Simulation summary

Compound, Space group, System, Method, Result, lab value
Ba2LaBiO6, No. 225, -, GGA-PBEsol, calculated direct band gap 2.476 eV, "Ba2LaBiO6 (monoclinic double perovskite, C2/m): optical gap = 1.77 eV (powder, diffuse reflectance)"
Zn2SSe, No. 160, -1% biaxial strain parallel to (0001), DD-RSH-CAM, calculated direct band gap 3.092 eV, -
CaB2HfO6, No. 167, -, WC, calculated direct band gap 5.095 eV, -
Li3Tl2Br5, No. 12, -, optB88-vdW, calculated direct band gap 3.369 eV, -
Pb4SSe2Te, No. 123, -, HSE, calculated direct band gap 0.560 eV, -
CuGaSeTe, No. 24, +1.6% biaxial strain parallel to (100), PBEsol+D3(BJ)+U, calculated direct band gap 0.430 eV, "CuGaSeTe (I-42d): band gap = 1.5 eV (film, optical transmittance and reflectance)"
InAlO3, No. 148, -, HSE, calculated direct band gap 4.548 eV, -
SrYCuS3, No. 63, -, HSE, calculated direct band gap 2.503 eV, -
Cd2Pb2SeTe3, P3m1, on the lattice of Cd2Hg2SeTe3, sX-LDA, calculated direct band gap 1.736 eV, -
Na2AgCuTe2, No. 187, -, GW (G₀W₀@HSE06), calculated direct band gap 1.448 eV, -
Hf2S3Se, Pm, -1.5% biaxial strain in the (100) plane, rVV10, calculated direct band gap 0.812 eV, -
LiGaSn2O6, R3, -, ωB97X, calculated direct band gap 8.919 eV, -
GeSi5, I-4m2, -, GFN1-xTB (tight binding), calculated direct band gap 0.476 eV, -
SrSnS2, R-3m, on the lattice of SrPbS2, TASK, calculated direct band gap 2.376 eV, -
Na2CdPbO4, I-42m, -, HSE, calculated direct band gap 2.249 eV, -
Ag2CdHfS2Te2, No. 42, -, vdW-DF3-opt2, calculated direct band gap 0.802 eV, -
BeCd2S3, No. 156, -, r²SCAN, calculated direct band gap 1.936 eV, -
hexagonal diamond Si, P63/mmc, "+1% uniaxial strain along [0001], other dimensions held", HSE, calculated direct band gap 1.796 eV, unstrained Si (phase not stated): smallest direct gap = 3.4 eV (4 K)
AuIrS2, No. 166, -1% strain applied along the [0001] axis, GGA-PBEsol, calculated direct band gap 1.404 eV, -
GaAl2As2Sb, No. 119, under 6 GPa pressure, HSE, calculated direct band gap 1.925 eV, -
2H-AuAlO2, No. 194, -, r2SCANh, calculated direct band gap 2.695 eV, -
4H-zinc sulphide, No. 186, -1% strain applied along the [0001] axis, HSE, calculated direct band gap 3.335 eV; E_strained − E_unstrained 0.528 meV per atom; tension-positive uniaxial stress -0.517 GPa, "unstrained ZnS (4H, P63mc): band gap = 3.85 eV"
BaCaZnBi2, No. 36, +0.5% biaxial strain parallel to (001), HSE12, calculated direct band gap 0.606 eV, -
CsSbBr6, R-3, on the lattice of CsSbCl6, HISS, calculated direct band gap 2.742 eV, -